Simulation summary

Calculations on Na2ZrSeO6 [No. 148] with MS1 (remark: doubtful: the cell isn't fully relaxed) yield a volume per atom of 11.2 Å³/atom.

With PBEsol, we obtain for VWMoMn [No. 131] a length of lattice vector a of 4.254 angstrom, a cell parameter along the c axis of 6.026 angstrom, a density of 11.74 g cm⁻³ and a mean NN distance of 2.607 angstrom.

With LDA, we obtain for CO (carbon monoxide) [No. 62] (external pressure of 0.5 GPa) an absorption edge at α = 10 μm⁻¹ of 5.461 eV, a spectral reflectance at 589 nm of 3.827 %, a refractive index n (λ = 589 nm) of 1.486, an extinction coefficient at 589 nm of 0.000, a refractive index n (λ = 193 nm) of 1.688 and an extinction coefficient at 193 nm of 0.912. When CO (P213) is measured, the refractive index is 1.3 (film, at 632.8 nm, 20 K, laser interferometry).

With PBEsol, we obtain for Sn6Te5Se [No. 12] a volume per atom of 30.3 Å³/atom.

Calculations on Li2CdSiS2Se2 [No. 9] (biaxial ε∥ = +1.5%, (001) plane) with CHGNet 0.3.0 (machine-learned potential) yield an energy relative to the unstrained structure of 1.097 meV atom⁻¹ and a mean biaxial stress (tension positive) of 0.505 GPa.

With r2SCAN, we obtain for Co8BC3 [No. 12] (nonmagnetic calculation) a density of states within about 0.4 eV of the Fermi energy of 1.036 states/eV per atom and an energy relative to the ferromagnetically initialized state of 31.72 meV per Co atom.

With MACE-MPA-0 (machine-learned potential), we obtain for Ta3Ni4Cu [No. 47] a formation energy per atom of -0.11 eV/atom.

Calculations on WAu2 [No. 191] with PBEsol yield a density of 19.33 g cm⁻³, a mean NN distance of 2.673 angstrom, a length of lattice vector a of 4.619 angstrom, a cell parameter along the c axis of 2.686 angstrom and an average of the 14 shortest interatomic distances from the W site of 2.943 angstrom.

Calculations on BaMg2Si2O7 [No. 15] (biaxial ε∥ = +3%, (001) plane) with PET-MAD-S 1.6 (machine-learned potential) yield a volume per atom of 13.7 Å³/atom. In experiments on unstrained BaMg2Si2O7 (C2/c), the volume is 13.19 Å³/atom (diffraction).

With SevenNet-0 (machine-learned potential), we obtain for Zr3IrCoNiAl3 [No. 174] (biaxial ε∥ = +1.2%, (0001) plane) a volume per atom of 16.6 Å³/atom.

Calculations on Mo2VS3Se3 [No. 8] with vdW-DF-cx yield a computed energy band gap of 0.00 eV.

Calculations on SrPbSn2O6 [No. 121] (biaxial ε∥ = +1.5%, (100) plane) with PBEsol yield an absorption edge at α = 10 μm⁻¹ of 3.245 eV, a spectral reflectance at 589 nm of 19.67 %, a refractive index n (λ = 589 nm) of 2.594, an extinction coefficient at 589 nm of 0.013, a refractive index n (λ = 193 nm) of 1.942 and an extinction coefficient at 193 nm of 1.259.